Calculations on KV$_2$F$_5$ (No. 44) with r2SCAN+U yield a theoretical least direct gap of 1.11 eV.
Calculations on CoAl$_2$CrO$_6$ (No. 146) with DFT (PBE) yield a theoretical least direct gap of 1.23 eV.
Calculations on Eu(PF$_6$)Cl (No. 129) with r2SCAN+U, with Eu²⁺ and U = 5 eV yield a position of the lowest empty 4f level by r2SCAN+U of 12.9 eV and a position of the highest filled 4f level by r2SCAN+U of 2.1 eV.
With r2SCAN meta-GGA, we obtain for monoclinic CsGaSi3As4 (Cm) a formation energy of -0.3 eV/atom.
With GW (G0W0@r2SCAN), we obtain for MgZn$_2$(SO$_4$)$_3$ (No. 82) a theoretical band gap of 8.8 eV.
With r2SCAN linear response, we obtain for BaFe$_2$As$_2$ (No. 139) a magnon bandwidth by linear response of 302 meV, a Curie-Weiss temperature by linear response of -938 K and a magnon speed by linear response of 91.9 km/s. Experiment gives it a highest magnon energy of 200 meV (roughly, in the low-temperature orthorhombic phase, at 7 K, by inelastic neutron scattering, on coaligned single crystals).
Calculations on LiGaSi (No. 186) with r2SCAN meta-GGA yield a theoretical band gap of 0.0 eV.
Calculations on La$_2$Ni$_5$B$_4$ (No. 12) with DFT (PBE) yield a density of 7.19 g/cm³, an energy above competing phases of 37 meV/atom, a cohesive energy of 5.64 eV/atom and a states at Fermi level of 0.53 per eV per atom.
Calculations on SmMgIn (No. 189) with r2SCAN meta-GGA yield a formation energy of -0.5 eV/atom.
With r2SCAN+rVV10, we obtain for CsAlTiO$_4$ (No. 12) a shear modulus of 26 GPa and a Young's modulus of 65 GPa.
With r2SCAN meta-GGA, we obtain for ThIrPd (I4/mmm) a formation energy of -0.8 eV/atom.
Calculations on LaReO$_2$N$_2$ (No. 15) with HSE06 hybrid DFT yield a formation energy of -1.5 eV/atom.
Calculations on Au$_8$Be (No. 164) (nonmagnetic calculation) with r2SCAN meta-GGA yield a volume of 17 Å³/atom.
With DFT (PBE), we obtain for tetragonal samarium nickel germanide (SmNi2Ge2) (I4/mmm) a volume of 17 Å³/atom.
With r2SCAN meta-GGA, we obtain for LuNpN$_2$ (No. 166) a formation energy of -1.8 eV/atom.
With r2SCAN meta-GGA, we obtain for LiTl$_2$LuF$_6$ (No. 225) a magnetic moment of 0.0 μB/atom.
With r2SCAN+rVV10, we obtain for Cs$_2$HgZnF$_6$ (No. 225) a density of 6.47 g/cm³, an energy above competing phases of -4 meV/atom and a cohesive energy of 3.49 eV/atom.
Calculations on Li$_5$CSe$_2$ (No. 12) with DFT (PBEsol) yield a volume of 16 Å³/atom.
With DFT (PBE), we obtain for KNiCrF$_6$ (No. 131) a magnetic moment of 0.6 μB/atom.
Calculations on Sr$_2$CrN$_3$ (No. 2) with DFT (PBE) yield a volume of 16 Å³/atom. When it is measured, the volume is 15.60 Å³/atom (173 K, diffraction).
With DFT (PBE), we obtain for K$_3$GaF$_6$ (No. 225) a density of 2.87 g/cm³, an energy above competing phases of 18 meV/atom and a cohesive energy of 4.00 eV/atom.
With r2SCAN meta-GGA, we obtain for WNi$_3$ (No. 59) a magnetic moment of 0.0 μB/atom.
Calculations on SnRu2Se2Cl4 (C2/m) with r2SCAN meta-GGA yield a formation energy of -0.6 eV/atom.
Calculations on RbAuTe (No. 194) with r2SCAN+rVV10 yield a formation energy of -0.7 eV/atom.
Calculations on HgZr$_2$O$_4$F$_2$ (No. 12) with r2SCANh yield a theoretical band gap of 4.8 eV.
Calculations on Li7P5 (R3m) with LAK yield a density of 1.66 g/cm³ and an energy above competing phases of 37 meV/atom.
Calculations on YPt$_2$Sn (No. 194) with r2SCAN+rVV10 yield a density of 12.46 g/cm³, an energy above competing phases of -39 meV/atom, a cohesive energy of 6.10 eV/atom and a states at Fermi level of 0.44 per eV per atom.
Calculations on Li4ZrO4 (P-43m) with r2SCANh yield a theoretical band gap of 6.6 eV.
With G0W0@r2SCAN, before the exciton, we obtain for Ba$_2$LuVO$_6$ (No. 225) a theoretical band gap by G0W0, before the exciton of 2.90 eV.
With r2SCAN+rVV10, we obtain for BiSb$_2$Br$_2$ (No. 12) a theoretical least direct gap of 0.12 eV.
With r2SCAN meta-GGA, we obtain for LiW$_2$BO$_8$ (No. 3) a magnetic moment of 0.0 μB/atom.
With r2SCAN+rVV10, we obtain for NaBeF$_3$ (No. 62) a volume of 12 Å³/atom.